We ran PBEsol on AlCrN$_2$Ti$_4$ in P-6m2, hexagonal and found that its cell volume per atom is 12.5 Å3/atom.
When NbO$_6$Sn$_2$Ti in I4mm, tetragonal (+1.5% (001) biaxial strain) is calculated with PET-MAD-S 1.6 (machine-learned potential), the cell volume per atom is 13.2 Å3/atom.
Experimentally, Cs2F6Si (Fm-3m) has a volume of 19.52 Å³/atom (diffraction). We ran SevenNet-0 (machine-learned potential) on Cs$_2$F$_6$Si in Fm-3m, cubic and found that its cell volume per atom is 20.7 Å3/atom.
When AgCo in P3m1, trigonal is calculated with EAM (force field), the cell volume per atom is 14.3 Å3/atom.
We ran PBEsol on Al2TaCo3 in Cm and found that its cell volume per atom is 12.5 Å3/atom.
When O$_6$Pb$_2$ScV in P4/mmm, tetragonal is calculated with PBE, the cell volume per atom is 12.9 Å3/atom.
Experimentally, Lu2O3 (I213) has a volume of 13.94 Å³/atom (diffraction). We ran PBE on hexagonal Lu$_2$O$_3$ and found that its cell volume per atom is 13.0 Å3/atom.
We ran PBE on ordered CoSi$_{0.5}$Ge$_{0.5}$ in Pmc2$_1$, orthorhombic and found that its cell volume per atom is 12.4 Å3/atom.
We ran PET-OMat-S (machine-learned potential) on Al$_2$Pd$_3$Zn$_3$ in Pmm2, orthorhombic and found that its cell volume per atom is 14.8 Å3/atom.
We ran PBEsol on Ba$_2$O$_6$SnTi in P4/mmm, tetragonal (uniaxially strained by +3% along [110]) and found that its cell volume per atom is 13.5 Å3/atom.
We ran PBE on CuGaCr4S8 in F-43m and found that its cell volume per atom is 17.7 Å3/atom.
When ordered PbSe$_{0.5}$Te$_{0.5}$ in R-3m, rhombohedral is calculated with PBE, the cell volume per atom is 32.6 Å3/atom.
We ran PBE on Zn2PCl in P-4m2 and found that its cell volume per atom is 25.8 Å3/atom.
We ran GFN1-xTB (tight binding) on CoNi$_3$Si$_8$ in Pm-3m, cubic (+1.6% (110) biaxial strain) and found that its cell volume per atom is 14.7 Å3/atom.
We ran PBEsol on MoN$_2$Nb in P4/mmm, tetragonal and found that its cell volume per atom is 10.2 Å3/atom.
When Bi$_2$O$_6$ScTi in R3, rhombohedral is calculated with PBE, the cell volume per atom is 13.2 Å3/atom.